DFT results

Task: estimate the r2SCAN meta-GGA result for Nb2WTa2C5 (space group P3m1, No. 156) (remark: doubtful).
Answer: electron-phonon resistivity at 300 K 102.0 uOhm cm

Q: What does r2SCAN meta-GGA give for PtTiGe (space group P6_3mc, No. 186) (remark: doubtful)?
A: The electron-phonon resistivity at 300 K is 58.5 uOhm cm.
As measured, PtTiGe (Pnma) has a resistivity of 1085 μΩ cm (polycrystal, 300 K, four-probe).

Task: estimate the r2SCAN meta-GGA result for Sc2P (space group P4/nmm, No. 129).
Answer: electron-phonon resistivity at 300 K 42.0 uOhm cm

Q: What does GGA-PBEsol give for trigonal barium disilicide?
A: The electron-phonon resistivity at 300 K is 26.9 uOhm cm.

Task: estimate the r2SCAN meta-GGA result for Pt (space group I4/mmm).
Answer: electron-phonon resistivity at 300 K 5.0 uOhm cm
Experimentally, Pt (phase not stated) has a resistivity of 10.5 μΩ cm (298 K, listed as dc conductivity).

Task: estimate the r2SCAN meta-GGA result for GaCuZr6 (space group Pm-3, No. 200).
Answer: electron-phonon resistivity at 300 K 64.9 uOhm cm

Q: What does r2SCAN meta-GGA give for NiPtCuW (space group I-4m2, No. 119)?
A: The electron-phonon resistivity at 300 K is 30.7 uOhm cm.

Task: estimate the r2SCAN meta-GGA result for TiRu2IrAl2 (space group Cmmm).
Answer: electron-phonon resistivity at 300 K 7.7 uOhm cm

Q: What does r2SCAN meta-GGA give for V2NAs (space group P6_3/mmc, No. 194)?
A: The electron-phonon resistivity at 300 K is 61.7 uOhm cm.

Q: What does GGA-PBEsol give for ZrTaCN (space group Pmm2, No. 25)?
A: The electron-phonon resistivity at 300 K is 23.5 uOhm cm.

Task: estimate the r2SCAN meta-GGA result for LaNi2P2 (space group I4/mmm) (+1% biaxial strain in the (001) plane).
Answer: electron-phonon resistivity at 300 K 33.1 uOhm cm
Measurements on unstrained LaNi2P2 (I4/mmm) find a resistivity of 152 μΩ cm (polycrystal, 300 K, four-probe ac).

Q: What does r2SCAN meta-GGA give for CuRhIr2 (space group I-4m2, No. 119)?
A: The electron-phonon resistivity at 300 K is 12.5 uOhm cm.

Q: What does r2SCAN meta-GGA give for niobium monoxide (space group Pm-3m, No. 221) (at 10 GPa)?
A: The electron-phonon resistivity at 300 K is 15.6 uOhm cm.
As measured, NbO (NaCl type, Pm-3m) at ambient pressure has a resistivity of 13 μΩ cm (300 K).

Q: What does GGA-PBEsol give for W7Ge (space group Pm-3, No. 200) (with the lattice vectors of V7Ge)?
A: The electron-phonon resistivity at 300 K is 23.9 uOhm cm.

Task: estimate the GGA-PBEsol result for Ga2NiBa (space group R-3m, No. 166) (with the lattice vectors of BaIrGa2).
Answer: electron-phonon resistivity at 300 K 40.2 uOhm cm

Task: estimate the r2SCAN meta-GGA result for Al2La2S (space group R-3m, No. 166).
Answer: electron-phonon resistivity at 300 K 59.8 uOhm cm

Q: What does r2SCAN meta-GGA give for GaPd2MgSr (space group I-4m2, No. 119)?
A: The electron-phonon resistivity at 300 K is 12.6 uOhm cm.

Task: estimate the GGA-PBEsol result for In3ZnSr2 (space group Cm, No. 8) (with the lattice vectors of Sr2MgIn3).
Answer: electron-phonon resistivity at 300 K 43.7 uOhm cm

Task: estimate the GGA-PBEsol result for Al3SrSi (space group I4mm, No. 107).
Answer: electron-phonon resistivity at 300 K 18.9 uOhm cm

Q: What does r2SCAN meta-GGA give for AgTi4SiN2 (space group P-6m2, No. 187)?
A: The electron-phonon resistivity at 300 K is 32.2 uOhm cm.

Task: estimate the GGA-PBEsol result for GaAgYCa (space group F-43m, No. 216).
Answer: electron-phonon resistivity at 300 K 31.6 uOhm cm

Task: estimate the r2SCAN meta-GGA result for Ir2Ti2Ca (space group I4/mmm, No. 139).
Answer: electron-phonon resistivity at 300 K 35.8 uOhm cm

Q: What does GGA-PBEsol give for Sc2CS (space group P63/mmc) (remark: doubtful)?
A: The electron-phonon resistivity at 300 K is 63.6 uOhm cm.

Q: What does r2SCAN meta-GGA give for TaB4 (space group P63/mmc)?
A: The electron-phonon resistivity at 300 K is 14.4 uOhm cm.